- Mo4WZrN6 [P3m1], +1.5% [1-100] uniaxial strain: CHGNet 0.3.0 (machine-learned potential) volume 10.6 Å³/atom
- SnMoS4, 2D sheet: rVV10 E_vac − EF 5.87 eV
- Ag3In3Bi2 [Pmm2], at 4 GPa: GGA-PBE volume 23.4 Å³/atom
- Ba2SnZrO6 [P4/mmm]: MACE-MPA-0 (machine-learned potential) lowest q = 0 optical phonon frequency ν_opt (minus sign if imaginary) 72.85 cm^-1
- CuPt-ordered In0.5Ga0.5As, +1.2% (0001) biaxial strain: GGA-PBE volume 27.5 Å³/atom
- InMn2Mg3 [Fd-3m]: GGA-PBE calculated lowest unoccupied minus highest occupied band energy on the Brillouin-zone sampling grid (can exceed the band gap, 0 if smaller than 0.1 eV) 0.00 eV
- Ni2V3NaO8 [Cm]: PBE+U max. atomic spin moment ms 1.820 Bohr magnetons
- Sn5MgO6 [Pm], under 2.5 GPa pressure: PBE+D3(BJ) hole effective mass (harmonic mean over directions) 0.809 m0
- NaHS [P21/m], +3.6% shear strain between [001] and [010]: GW (G0W0 from PBE) calculated band-gap energy 5.28 eV
- B2 AlNi: MS2 bulk modulus B 179 GPa [experiment: bulk modulus = 166 GPa]
- rock-salt BaSe [Fm-3m], under 0.5 GPa pressure: r²SCAN hole effective mass (harmonic mean over directions) 0.502 m0
- ordered PdGe0.5Si0.5 [P21]: PET-OMAD-S (machine-learned potential) (remark: doubtful: it relaxed to a cell whose proportions differ from the given one's by over 8%) bulk modulus B 146 GPa
- anatase-type ZrO2 [I41/amd]: LDA (VWN) calculated band-gap energy 3.85 eV [experiment: ZrO2 (phase not stated): band gap = 5.8 eV (indirect)]
- AlTiBi2O6 [P4/mmm]: GGA-PBE calculated density 8.296 g/cm^3, mean nearest-neighbor separation 2.074 angstrom, unit cell dimension a 3.895 angstrom, unit-cell edge length c 7.768 angstrom, ⟨d⟩ from the Bi site to its 12 NNs 2.753 angstrom
- Zn2NCl [P3m1]: HSE calculated minimum direct band gap 1.175 eV [experiment: Zn2NCl (Pna21): band gap = 3.21 eV]
- GaAl2P2As [P3m1]: PET-MAD-S 1.6 (machine-learned potential) volume 21.2 Å³/atom
- GeHf2N4 [Pm]: r²SCAN (remark: doubtful) hole effective mass (harmonic mean over directions) 2.059 m0
- ordered Sn0.25Si0.25Ge0.5 [P3m1], uniaxial strain ∥ [11-20]: +2.4%, transverse dimensions constant: r²SCAN lowest q = 0 optical phonon frequency ν_opt (minus sign if imaginary) 44.54 cm^-1
- zinc-blende AlSb, -0.8% [110] uniaxial strain: GGA-PBEsol calculated density 4.249 g/cm^3, mean nearest-neighbor separation 2.660 angstrom, minimum first-shell coordination distance d_min of Al 2.660 angstrom, longest Al bond length in the first coordination shell 2.665 angstrom, average transverse strain 0.207 % [experiment: unstrained AlSb (F-43m): density = 4218 kg/m³, or 4.218 g/cm³ (298 K)]
- CdPb5Te6 [C2/m], +1% [100] uniaxial strain: GFN1-xTB (tight binding) volume 30.1 Å³/atom
- zinc-blende GaSb [F-43m]: r²SCAN calculated minimum direct band gap 0.388 eV [experiment: band gap = 0.72 eV (zinc blende, 300 K, optical absorption)]
- ZnSn2O3, 2D sheet: r²SCAN (remark: doubtful: it relaxed to a cell whose proportions differ from the given one's by over 8%) electron affinity 2.82 eV
- IrPdSi2 [Pmn21]: GGA-PBE DOS near EF (about ±0.2 eV) 0.187 states/eV per atom
- Sn3CdO4, 2D sheet, in-plane uniaxial ε = +1%, ⊥ shortest lattice translation: LDA (remark: doubtful) hole effective mass (harmonic mean over directions) 3.275 m0
- SrReSbBi [I4/mmm]: MACE-MPA-0 (machine-learned potential) (remark: doubtful: it relaxed to a cell whose proportions differ from the given one's by over 8%) volume 28.1 Å³/atom
- MoW2N3 [Amm2]: r²SCAN DOS near EF (about ±0.4 eV) 0.514 states/eV per atom, energy relative to the Imm2 ordering with 50% unlike pairs -2.843 meV atom⁻¹
- GaCu2ScO4 [P-3m1], lattice parameters set to ScCu2InO4 values: GW (G0W0 from PBE) calculated minimum direct band gap 2.307 eV
- AlBNAs [P-6m2]: LDA single-crystal elastic constant C13 6.26 GPa, single-crystal elastic constant C33 34.34 GPa, single-crystal elastic constant C44 9.49 GPa
- NbTaLi2O6 [Fm-3m]: GGA-PBEsol lowest q = 0 optical phonon frequency ν_opt (minus sign if imaginary) -226.3 cm^-1, relative permittivity εr (electronic contribution, averaged over directions) 5.744, long-wavelength index of refraction (isotropic average) 2.397, optical anisotropy Δn (ne − no) 0.000
- V2Nb4C3N3 [P3m1], +3% (11-20) biaxial strain: r2SCAN+rVV10+SOC DOS near EF (about ±0.4 eV) 0.505 states/eV per atom
- zinc-blende GaN [F-43m]: LDA volume 11.1 Å³/atom [experiment: GaN (P63mc): volume = 11.52 Å³/atom (diffraction)]
- yellow TlI: LDA arithmetic mean of the Voigt and Reuss shear moduli 9.67 GPa, VRH-averaged elastic modulus E 25.42 GPa, VRH Poisson's ratio 0.314